| crystal | space group | case | theory | remark | result | measured |
|---|---|---|---|---|---|---|
| monoclinic Au2CuSn3 | Cm | biaxially strained by -3% in the (010) plane | LDA | - | mean density of states in a window of roughly ±0.4 eV centred on E_F 0.359 states/eV per atom | - |
| monoclinic ordered Sn0.5Ge0.5 | P2 | - | PBE | - | min. NN distance for Sn 2.834 Å | - |
| trigonal Au3Cu5Sb8 | P-3m1 | - | r2SCAN | - | mean density of states in a window of roughly ±0.4 eV centred on E_F 0.411 states/eV per atom | - |
| Ca2TaSnO6 | P4/mmm | - | PBEsol | - | V/N 13.1 Å³/atom | - |
| orthorhombic YVAl6 | Fmm2 | - | PET-OMAD-S (machine-learned potential) | - | V/N 16.7 Å³/atom | - |
| rhombohedral Au5Sn | R32 | - | PBEsol | - | V/N 17.9 Å³/atom | volume = 17.88 Å³/atom (diffraction) |
| cubic IrO2 | Pa-3 | +2% biaxial strain in (111), no Poisson relaxation | PET-OMat-S (machine-learned potential) | without LO-TO splitting | highest phonon wavenumber at q = 0 (without LO–TO splitting) 634 cm-1 | unstrained IrO2 (rutile, P42/mnm): highest zone-centre phonon = 752 cm⁻¹ (Raman scattering) |
| K2Mn6O13 | C2/m | - | PBE+U | - | V/N 12.4 Å³/atom | - |